Calculated properties

| compound | symmetry | case | functional | calculated band gap Eg [eV] | measured |
|---|---|---|---|---|---|
| Zr2ScN3 | C2/m, monoclinic | - | HISS | 0.00 | - |
| Sn4AgPd | P4/mmm, tetragonal | - | HSE06 | 0.00 | - |
| scandium digermanide | Cmcm, orthorhombic | under uniaxial strain of +1.2% in the [001] direction | r²SCAN | 0.00 | unstrained ScGe2 (Cmcm): band gap = 0 eV (a metal, no gap) |
| indium monoantimonide | Cmc2_1, orthorhombic | - | r²SCANh | 0.38 | InSb (zinc blende, F-43m): band gap = 0.24 eV |
| In3AlSbAs3 | Pm, monoclinic | - | B1WC | 0.26 | - |
| InMgBr2Cl | P4/mmm, tetragonal | under uniaxial strain of +1% in the [110] direction | r²SCAN | 3.11 | - |
| GaNiZnBa | R3m, rhombohedral | - | r²SCAN+rVV10 | 0.00 | - |
| ordered In0.75Al0.25P | R3m, rhombohedral | - | HISS | 2.37 | In0.75Al0.25P (alloy, P63mc): band gap = 2.05 eV (nanostructure, 300 K, cathodoluminescence) |